Computed values

In the lab, FePt3 (Pm-3m) shows an ordered moment of 3.3 μB (Cu3Au type, for Fe, atomically ordered, neutron diffraction). According to rev-vdW-DF2, L12 FePt<sub>3</sub> has an electronic density of states near the Fermi level (within about 0.2 eV) of 1.200 states/eV per atom, a mean Fermi velocity ⟨v<sub>F</sub>⟩ of 3.036 10⁵ m/s, a degree of spin polarisation around E<sub>F</sub> of -38.20 % and a maximum site-projected spin moment of 3.189 μB.
According to GGA-PBE, CsCl-type ZrCu (remark: doubtful: the average over energy may be far from the value at the Fermi level itself, and can even change the other way) has an electronic density of states near the Fermi level (within about 0.2 eV) of 1.372 states/eV per atom.
At the GGA-PBE level, Ag2CuSn in P-6m2 (on the lattice of Pd2CuSn) shows an electronic density of states near the Fermi level (within about 0.2 eV) of 0.424 states/eV per atom.
In experiments on unstrained Tm (hexagonal, P63/mmc), the ordered moment is 7 μB (for Tm, neutron diffraction). At the GGA-PBEsol level, hcp Tm (uniaxially strained by -3% along [11-20], zero transverse strain) shows an electronic density of states near the Fermi level (within about 0.2 eV) of 8.575 states/eV per atom, a mean Fermi velocity ⟨v<sub>F</sub>⟩ of 0.456 10⁵ m/s, a degree of spin polarisation around E<sub>F</sub> of -89.11 %, a maximum site-projected spin moment of 1.207 μB and a uniaxial tensile stress (negative in compression) of -1.482 GPa.
According to GGA-PBEsol, V<sub>2</sub>N in P4<sub>2</sub>/mnm, tetragonal has an electronic density of states near the Fermi level (within about 0.2 eV) of 0.899 states/eV per atom.
At the rev-vdW-DF2 level, Pt3PdGeSi3 in Pm (+1% biaxial strain in the (010) plane) shows an electronic density of states near the Fermi level (within about 0.2 eV) of 0.260 states/eV per atom, an energy difference ΔE with respect to the unstrained lattice of 2.007 meV/atom and a direction-averaged in-plane stress σ<sub>ip</sub> (positive for tension) of 1.967 GPa.
According to SCAN, NbP in P-6m2, hexagonal (ε<sub>biax</sub> = -0.75% in the (10-10) plane) has an electronic density of states near the Fermi level (within about 0.2 eV) of 0.253 states/eV per atom, a mean Fermi velocity ⟨v<sub>F</sub>⟩ of 3.377 10⁵ m/s, an energy difference ΔE with respect to the unstrained lattice of 2.233 meV/atom and a direction-averaged in-plane stress σ<sub>ip</sub> (positive for tension) of -2.802 GPa.
In the lab, Co0.75Mn0.25 (alloy, Fm-3m) shows an ordered moment of 0.6 μB (for Co, average moment). According to r²SCAN, MnCo3 in R-3m has an electronic density of states near the Fermi level (within about 0.2 eV) of 0.578 states/eV per atom, a mean Fermi velocity ⟨v<sub>F</sub>⟩ of 4.844 10⁵ m/s, a degree of spin polarisation around E<sub>F</sub> of -48.31 % and a maximum site-projected spin moment of 3.301 μB.
Measurements on unstrained Fe0.6Ni0.4 (alloy, Fm-3m) find an ordered moment of 2.44 μB (polycrystal, for Fe, 298 K, disordered, neutron scattering). According to rSCAN, Ni<sub>2</sub>Fe<sub>3</sub> in Fmmm, orthorhombic (ε<sub>biax</sub> = +0.5% in the (001) plane) has an electronic density of states near the Fermi level (within about 0.2 eV) of 0.742 states/eV per atom, a degree of spin polarisation around E<sub>F</sub> of -63.71 % and a maximum site-projected spin moment of 2.766 μB.
At the revPBE level, ZrZn2Al in P4/mmm shows an electronic density of states near the Fermi level (within about 0.2 eV) of 0.340 states/eV per atom and a mean Fermi velocity ⟨v<sub>F</sub>⟩ of 5.970 10⁵ m/s.
At the RPBE level, PtIrGeSi in P2<sub>1</sub>/m, monoclinic (uniaxially strained by -4.5% along [010], zero transverse strain) shows an electronic density of states near the Fermi level (within about 0.2 eV) of 0.186 states/eV per atom.
According to r²SCAN, fluorite-type CoSi<sub>2</sub> has an electronic density of states near the Fermi level (within about 0.2 eV) of 0.324 states/eV per atom and a mean Fermi velocity ⟨v<sub>F</sub>⟩ of 7.839 10⁵ m/s.
According to GGA-PBE, Zr<sub>5</sub>C<sub>2</sub>N<sub>3</sub> in R-3m, rhombohedral (ε<sub>biax</sub> = -1.2% in the (0001) plane) has an electronic density of states near the Fermi level (within about 0.2 eV) of 0.250 states/eV per atom.
In experiments on La2TiCoO6 (P21/c) at ambient pressure, the ordered moment is 2.88 μB (for Co, 1.5 K, neutron powder diffraction). According to r²SCAN, La2TiCoO6 in Fm-3m (at 4 GPa) has an electronic density of states near the Fermi level (within about 0.2 eV) of 0.458 states/eV per atom, a degree of spin polarisation around E<sub>F</sub> of -99.98 % and a maximum site-projected spin moment of 2.654 μB.
According to WC, BaPd<sub>2</sub>SbBi in Pmm2, orthorhombic ((001) in-plane biaxial strain of +2.4%, no out-of-plane cell relaxation) has an electronic density of states near the Fermi level (within about 0.2 eV) of 0.576 states/eV per atom.
According to GGA-PBE, TaSiC2 in P3m1 has an electronic density of states near the Fermi level (within about 0.2 eV) of 0.489 states/eV per atom and a mean Fermi velocity ⟨v<sub>F</sub>⟩ of 3.261 10⁵ m/s.